First-principles data

yttrium orthoaluminate (space group R32), under an applied pressure of 4 GPa
functional: DFT (r2SCAN)
lattice constant a: 5.323 Å
lattice constant c: 13.61 Å
density: 4.888 g/cm³
mean distance to the nearest neighbour: 1.993 Å
shortest distance from Al to another atom: 1.952 Å
observed: YAlO3 (perovskite, Pnma) at ambient pressure: density 5.37 g/cm³ (single crystal)

potassium hexachlorostannate (space group Fm-3m), under an applied pressure of 1 GPa
functional: SevenNet-l3i5 (machine-learned potential)
volume: 27.8 Å³ per atom
observed: K2SnCl6 (Fm-3m) at ambient pressure: volume 27.45 Å³/atom (diffraction)

WSTe (space group R3m)
functional: optB88-vdW
volume: 22.2 Å³ per atom

FeOCl (space group P2/c)
functional: DFT (LDA)
largest spin moment on one atom: 3.778 μB

beta-Ni$_{3}$Sb (space group Fm-3m)
functional: MACE-MPA-0 (machine-learned potential)
volume: 13.0 Å³ per atom
observed: Ni3Sb (Pmmn): volume 13.02 Å³/atom (diffraction)

RuCuTi$_{2}$ (space group P4/mmm)
functional: DFT-PBEsol
calculated band gap: 0.00 eV

ScTaO4 (space group Cmmm)
functional: DFT-PBE
volume: 12.2 Å³ per atom

Pt$_{2}$Bi$_{3}$ (space group P6$_{3}$/mmc)
functional: PET-OMat-S (machine-learned potential)
bulk modulus: 89 GPa

Fe$_{4}$Co$_{3}$Pd (space group Im-3m)
functional: PET-OMat-S (machine-learned potential)
bulk modulus: 170 GPa

Ba$_{2}$BiTaO$_{6}$ (space group I4/m)
functional: PET-OMAD-S (machine-learned potential)
lowest optical phonon at the zone centre (negative if imaginary): -49.20 cm⁻¹

ScRh$_{6}$C$_{2}$Te$_{2}$ (space group Pm)
functional: DFT-PBEsol
volume: 15.1 Å³ per atom

Ba2TiSnO6 (space group P4/mmm), +1.5% uniaxial strain along [110]
functional: DFT (r2SCAN)
mean transverse strain: -0.329 %

Sn2STe (space group P4/mmm), at 2 GPa
functional: DFT-PBEsol
lowest optical phonon at the zone centre (negative if imaginary): -88.04 cm⁻¹

Ta5Nb5Ge6 (space group Cm)
functional: DFT-PBE
remark: doubtful: it includes the strain energy of another functional's geometry
energy of formation: -0.39 eV per atom

GeBi$_{4}$Te$_{7}$ (space group P-3m1), (0001) in-plane biaxial strain of +3%
functional: DFT (LDA)
volume: 32.3 Å³ per atom

ordered Ge$_{2.5}$Si$_{0.5}$N$_{4}$ (space group I-4)
functional: DFT-PBE
calculated band gap: 2.32 eV

AuCuSn$_{2}$ (space group Imm2), (100) in-plane biaxial strain of -1.5%
functional: DFT-PBE
energy relative to the unstrained cell: 3.481 meV/atom
mean in-plane stress, positive in tension: -1.698 GPa

Al5GaAs4Sb2 (space group P1), +1% biaxial strain in the (100) plane
functional: DFT-PBE
mean electron mass: 0.07 electron masses

rock-salt NbC (space group Fm-3m)
functional: DFT (r2SCAN)
density: 7.745 g/cm³
mean distance to the nearest neighbour: 2.241 Å
lattice constant a: 4.481 Å
mean distance from the Nb site to its 6 nearest neighbours: 2.241 Å
observed: density 7.85 g/cm³ (NaCl type, X-ray density), a = 4.469 Å (NaCl type, 293 K)

MoVSeTe$_{3}$ (space group P3m1)
functional: DFT-PBE
net moment: 0.15 μB per atom

β-potassium carbonate (space group C2/c)
functional: PBE+D3
mean electron mass: 0.60 electron masses

SnPtTe$_{4}$ (space group C2/m)
functional: PBE+D3(BJ)
density of states within about 0.2 eV of the Fermi level: 0.435 states/eV per atom

α-aluminum arsenate, (0001) in-plane biaxial strain of +1%
functional: PET-OMat-S (machine-learned potential)
energy relative to the unstrained cell: 0.530 meV/atom
mean in-plane stress, positive in tension: 0.587 GPa

rutile TiO2 (space group P42/mnm), +1% biaxial strain in the (001) plane
functional: DFT-PBEsol
remark: doubtful: two programs disagree under PBEsol
lowest optical phonon at the zone centre (negative if imaginary): -28.12 cm⁻¹

Ge3Si (space group R-3m), +1.5% biaxial strain in the (0001) plane, other dimensions held
functional: PET-MAD-S 1.6 (machine-learned potential)
energy relative to the unstrained cell: 5.196 meV/atom
mean in-plane stress, positive in tension: 2.414 GPa

Li$_{2}$NbBiO$_{6}$ (space group R-3)
functional: HSE06@PBE
calculated smallest direct gap: 2.823 eV

Ca$_{3}$Fe$_{2}$O$_{6}$ (space group I4/mmm)
functional: DFT (LDA)
density: 4.481 g/cm³
mean distance to the nearest neighbour: 1.966 Å
lattice constant a: 3.653 Å
lattice constant c: 18.21 Å
mean distance from the Ca site to its first shell of neighbours: 2.488 Å

ordered In$_{0.75}$Ga$_{0.25}$P (space group P-43m)
functional: DFT-PBEsol
remark: doubtful: it includes the strain energy of another functional's geometry
energy of formation: -0.23 eV per atom

ordered MnGa$_{0.5}$Al$_{0.5}$Ge (space group P4mm), -2.4% equibiaxial strain in (110), other strain components zero
functional: DFT-PBEsol
density of states at the Fermi level: 0.693 states/eV per atom
spin polarisation near the Fermi level: -72.12 %
largest spin moment on one atom: 1.616 μB
mean in-plane stress, positive in tension: -9.348 GPa

HfSi$_{3}$O$_{8}$ (space group P2/m), lattice parameters set to GeSi$_{3}$O$_{8}$ values
functional: DFT (r2SCAN)
hole mass (harmonic mean over directions): 1.505 m_e

ordered In$_{0.5}$Ga$_{0.5}$S, ultrathin sheet
functional: DFT-PBE
mean distance to the nearest neighbour: 2.463 Å
height between the outermost atoms: 4.946 Å
lattice constant a: 3.769 Å
mean distance from the S site to its 3 nearest neighbours: 2.463 Å

RuCo$_{3}$ (space group P-6m2)
functional: DFT (r2SCAN)
density of states within about 0.2 eV of the Fermi level: 0.985 states/eV per atom
mean Fermi velocity: 3.260 10⁵ m/s
spin polarisation near the Fermi level: -18.56 %
largest spin moment on one atom: 1.936 μB